Calculated properties

Calculations on the (100) surface of Nb2MoGa2 (space group P4/mbm) (6.7 Å film) with DFT-PBEsol yield a DOS within ~0.2 eV of E$_{F}$ of 0.896 states/eV per atom.

With PET-MAD-S 1.6 (machine-learned potential), we obtain for LaY5AsP5 (space group P1) a G$_{Hill}$ of 56.28 GPa, a Young's modulus (Voigt–Reuss–Hill average) of 136.5 GPa, a highest Γ-point phonon frequency of the simulation cell of 290.0 1/cm, an alloy formation enthalpy from the C2/m parent compounds LaY$_{5}$As$_{6}$ and LaY$_{5}$P$_{6}$ of -0.363 meV per atom, a Poisson's ratio ν$_{H}$ in the Hill approximation of 0.212 and a polycrystalline longitudinal elastic wave velocity v$_{l}$ of 5.738 km s⁻¹.

Calculations on Pb incorporated on the In sublattice (Pb$_{\mathrm{In}}$) (site 1 of 2) in Y$_{9}$In$_{3}$O$_{2}$ (space group P$\bar{3}$m1, No. 164) (1 of 6 replaced) with DFT-PBEsol yield an energy of substitution of 0.11 eV.

With DFT-PBEsol, we obtain for a neutral N vacancy (site 3 of 3) in Sc4InN5 (space group R-3m) (30-atom cell, from the pure elements) a defect formation energy of 1.95 eV.

With DFT-PBEsol, we obtain for the (100) surface of ScRhSi$_{3}$ (space group Cmmm, No. 65) (t$_{film}$ = 3.9 Å) a DOS within ~0.2 eV of E$_{F}$ of 0.617 states/eV per atom.

With DFT-r2SCAN, we obtain for a neutral Ag monovacancy (V$_{\mathrm{Ag}}$) in RuCo$_{2}$Ag (space group P3m1, No. 156) (supercell size: 36 atoms) a DOS within ~0.4 eV of E$_{F}$ of 0.862 states/eV per atom, a spin polarization around the Fermi energy of -26.19 %, a net spin magnetic moment per cell of 29.94 μB and a largest local magnetic moment (spin contribution) of 1.939 μB.

With DFT-HSE06, we obtain for the (100) surface of Sr$_{2}$Cu$_{2}$Zn (space group Immm, No. 71) (t$_{film}$ = 8.5 Å) a theoretical VBM–CBM gap of 0.00 eV.

Calculations on neutral interstitial C (C$_{\mathrm{i}}$) in La$_{2}$AuGa$_{7}$ (space group P$\bar{4}$m2, No. 115) (supercell size: 30 atoms) with SOGGA yield a DOS within ~0.4 eV of E$_{F}$ of 0.318 states/eV per atom.

Calculations on La2AgNi3As4 (space group P-4m2) with DFT-PBEsol (remark: doubtful: the average over energy may be far from the value at the Fermi level itself, and can even change the other way) yield a DOS within ~0.4 eV of E$_{F}$ of 0.427 states/eV per atom.

With DFT (LDA), we obtain for KGaSe2 (space group C2/c) (remark: doubtful: it includes the strain energy of another functional's geometry) a ΔE$_{f}$ of -0.89 eV/atom.

Calculations on the (111) surface of TiRh$_{3}$ (space group Pm$\bar{3}$m, No. 221) (t$_{film}$ = 8.8 Å) with DFT (LDA) yield an E$_{vac}$ − E$_{F}$ of 5.07 eV.

With r2SCAN+SOC, we obtain for PdF$_{3}$ (space group P321, No. 150) (remark: doubtful: it includes the strain energy of another functional's geometry) a ΔE$_{f}$ of -1.40 eV/atom. In experiments on PdF3 (R-3), the formation enthalpy is -482 kJ/mol.

With PBEsol+DMFT, we obtain for Ag substituting for K in KFeO2 (space group I-42d) (1 in 8) a largest local d moment surviving at long times in the paramagnet of 4.645 μB and a maximum instantaneous local moment of a d shell of 4.678 μB.

Calculations on Zn substituting for Ga (site 3 of 3) in Ga3Al3P4As2 (space group Cm) (1 in 9) with vdW-DF3-opt2 (remark: doubtful: it includes the strain energy of another functional's geometry) yield an energy of substitution of 0.80 eV.

With DFT-r2SCAN, we obtain for the (101) surface of Cs$_{2}$TeCl$_{4}$I$_{2}$ (space group I4/mmm, No. 139) (t$_{film}$ = 18.8 Å) a theoretical E$_{g}$ (direct) of 2.110 eV.

Calculations on face-centered cubic Ni with DFT-PBEsol yield an average volume per atom of 10.4 Å3/atom. In the lab, it shows a volume of 10.94 Å³/atom (293 K, diffraction).

Calculations on the (110) surface of Mg$_{3}$Pd$_{2}$In (space group P4/mmm, No. 123) (t$_{film}$ = 4.4 Å) with DFT-r2SCAN yield a specific surface energy of 1.03 J/m2.

With DFT-r2SCAN, we obtain for the (110) surface of Mn$_{2}$AgAl$_{3}$ (space group P4/mmm, No. 123) (t$_{film}$ = 7.8 Å) an E$_{vac}$ − E$_{F}$ of 4.61 eV.

Calculations on Nb incorporated on the Si sublattice (Nb$_{\mathrm{Si}}$) in ε-FeSi-type NiSi (1 of 16 replaced) with WC yield a DOS within ~0.4 eV of E$_{F}$ of 0.431 states/eV per atom.

Calculations on PdAl$_{4}$Si (space group I4$_{1}$/amd, No. 141) with DFT-HSE06 (remark: doubtful: it includes the strain energy of another functional's geometry) yield a ΔE$_{f}$ of -0.38 eV/atom.

With SevenNet-0 (machine-learned potential), we obtain for the (010) surface of La$_{6}$Co$_{2}$N (space group C2/m, No. 12) (t$_{film}$ = 3.8 Å) a specific surface energy of 0.42 J/m2.

Calculations on the (010) surface of Ru$_{3}$Pt$_{2}$Ag (space group Cm, No. 8) (t$_{film}$ = 8.1 Å) with r2SCAN+SOC yield an E$_{vac}$ − E$_{F}$ of 4.62 eV.

Calculations on Se incorporated on the Br sublattice (Se$_{\mathrm{Br}}$) (site 1 of 3) in MoBr$_{4}$ (space group C2/m, No. 12) (1 of 24 replaced) with DFT (LDA) (remark: doubtful: the moment doesn't fit the electron count, so bands are partly filled on this k-mesh) yield a net spin magnetic moment per cell of 0.531 μB and a largest local magnetic moment (spin contribution) of 0.175 μB.

With r2SCAN+D3(BJ), we obtain for a sheet of CdHgTe2 (space group P21/c) (3 layers) an ionization potential of 5.49 eV.

With BEEF-vdW, we obtain for the (101) surface of RhCo4 (space group I4/mmm) (10.1 Å film) a DOS within ~0.2 eV of E$_{F}$ of 1.288 states/eV per atom, a spin polarization around the Fermi energy of -58.36 % and a largest local magnetic moment (spin contribution) of 1.857 μB.

Calculations on Mg incorporated on the Bi sublattice (Mg$_{\mathrm{Bi}}$) in tetradymite-type Bi$_{2}$Te$_{2}$Se (space group R$\bar{3}$m, No. 166) (1 of 14 replaced) with DFT (LDA) (remark: doubtful: it includes the strain energy of another functional's geometry) yield an energy of substitution of -0.71 eV.

Calculations on FrLi2AgS2 (space group C2/m) with DFT-r2SCAN yield a directionally averaged hole effective mass (harmonic mean) of 1.814 m_e and a median photon energy of the optical transitions of 5.892 eV.

With DFT-PBEsol, we obtain for CoNi$_{2}$Ir (space group P4/mmm, No. 123) an average volume per atom of 11.5 Å3/atom.

With DFT-PBEsol, we obtain for IrNi$_{4}$Zn$_{5}$ (space group P4/mmm, No. 123) a bulk modulus of 183 GPa.

With PET-OMAD-S (machine-learned potential), we obtain for In$_{5}$N$_{4}$P (space group R3m, No. 160) (remark: without LO-TO splitting) a highest-frequency Γ mode without LO–TO splitting of 562 1/cm.

Calculations on a neutral Ag interstitial (Ag$_{\mathrm{i}}$) in Ag$_{7}$Cu$_{2}$ (space group C2/m, No. 12) (copper-rich, 36 atoms/cell) with DFT-HSE06 (remark: doubtful: it includes the strain energy of another functional's geometry) yield a defect formation energy of 2.22 eV.

With r2SCAN+rVV10, we obtain for As incorporated on the S sublattice (As$_{\mathrm{S}}$) (next to 1 Hf and 2 Ti) in HfTi$_{2}$SnS$_{8}$ (space group C2/m, No. 12) (1 of 32 replaced) a DOS within ~0.4 eV of E$_{F}$ of 0.210 states/eV per atom.